We ran PBE+D3(BJ) on AlVAs2I2 (Amm2) (+1.5% uniaxial strain along [100]) and found that its net magnetic moment is 0.00 μB per atom.
We ran AM05 on CuVSSe (Pmm2, No. 25) (+1% equibiaxial strain in (001)) and found that its net magnetic moment is 0.50 μB per atom.
We ran PBE on MnFeCo3Ni3 (P4mm, No. 99) and found that its net magnetic moment is 1.32 μB per atom.
We ran PBEsol on Fe3CoPt3Ni5 (Pmm2, No. 25) (+2% equibiaxial strain in (001)) and found that its net magnetic moment is 1.22 μB per atom.
We ran PBE on CoAgCu6 (P4/mmm, No. 123) (-2% equibiaxial strain in (001)) and found that its net magnetic moment is 0.15 μB per atom.
When RuMnCoSi (F-43m, No. 216) is calculated with PBEsol, the net magnetic moment is 1.00 μB per atom. In experiments on RuMnCoSi (alloy, Fm-3m), the saturation moment per atom is 0.98 μB (3 K, vibrating sample magnetometry).
When WCrO6 (P4/mmm, No. 123) (-3% equibiaxial strain in (001)) is calculated with PBE, the net magnetic moment is 0.02 μB per atom.
When FeZnTi2O6 (P1, No. 1) is calculated with r2SCAN, the net magnetic moment is 0.40 μB per atom.
When Co3Ag (Pmmm) is calculated with PBE, the net magnetic moment is 1.25 μB per atom.
When Co2Au3In3 (P3m1, No. 156) ([0001] axis strained uniaxially by +1.5%) is calculated with r2SCAN+rVV10, the net magnetic moment is 0.43 μB per atom.
We ran SCAN on La2NiSnO6 (P4/mmm) and found that its net magnetic moment is 0.20 μB per atom.
We ran r2SCAN on B2 TiAu and found that its net magnetic moment is 0.55 μB per atom.
When ZrMnAu (C2/m, No. 12) (under biaxial strain of -3% in the (010) plane, other dimensions fixed) is calculated with PBEsol, the net magnetic moment is 0.91 μB per atom.
We ran PBEsol on Co4PtGe (P-6m2, No. 187) and found that its net magnetic moment is 0.92 μB per atom.
We ran revPBE on HfWTi2O8 (C222) (+3% biaxial strain in the (001) plane) and found that its net magnetic moment is 0.15 μB per atom.
We ran PBEsol on cerium hexaboride (Pm-3m, No. 221) and found that its net magnetic moment is 0.08 μB per atom.
We ran PBE on Y2Fe5Ni5 (Amm2, No. 38) (under biaxial strain of +3% in the (001) plane, other dimensions fixed) and found that its net magnetic moment is 1.19 μB per atom.
When 1T-chromium disulfide is calculated with HSEsol, the net magnetic moment is 0.71 μB per atom.
When VTa2NbO8 (Cmmm) (-3% biaxial strain in the (010) plane) is calculated with rSCAN, the net magnetic moment is 0.26 μB per atom.
When B2 CoFe (Pm-3m, No. 221) is calculated with r2SCAN, the net magnetic moment is 2.37 μB per atom. Experiment gives CoFe (Pm-3m) a saturation moment per atom of 2.4 μB (nearly complete atomic order).
We ran PBEsol on TiAgPt2 (P4/mmm, No. 123) (using the TiAgAl2 cell parameters) and found that its net magnetic moment is 0.17 μB per atom.
We ran PBE+U on YNiBO4 (Pnma, No. 62) and found that its net magnetic moment is 0.00 μB per atom.
When GdErV2O8 (I-4m2) is calculated with HSE06, the net magnetic moment is 0.83 μB per atom.
When Ti2NbWCo8 (Pmm2) is calculated with PBEsol (remark: doubtful), the net magnetic moment is 0.18 μB per atom.
When CoPtNi2 (P2/m, No. 10) is calculated with LAK, the net magnetic moment is 0.97 μB per atom.
When CoNi3 (Cmmm, No. 65) (+2% equibiaxial strain in (001)) is calculated with vdW-DF-cx, the net magnetic moment is 0.88 μB per atom. In experiments on unstrained CoNi3 (Fm-3m), the saturation moment per atom is 0.9 μB (extrapolated to 0 K and infinite field, magnetic induction).
We ran PBE on La2Cu9Mn3As7 (Pm) and found that its net magnetic moment is 0.22 μB per atom.
When Ce2YScO6 (P3m1) (at 2 GPa) is calculated with LAK, the net magnetic moment is 0.20 μB per atom.
We ran PBE on VMoSe3Te (P3m1, No. 156) and found that its net magnetic moment is 0.14 μB per atom.
When Fe2AlO4 spinel (Fd-3m, No. 227) (+0.75% equibiaxial strain in (111)) is calculated with PBEsol, the net magnetic moment is 1.29 μB per atom.
When MnP (P63/mmc) is calculated with LAK, the net magnetic moment is 1.41 μB per atom. Measurements on MnP (MnP type, Pnma) find a saturation moment per atom of 0.645 μB (in a saturating field, ferromagnetic state; metamagnetic below 50 K).
When CoAl2Cu (P-6m2, No. 187) is calculated with PBEsol, the net magnetic moment is 0.00 μB per atom.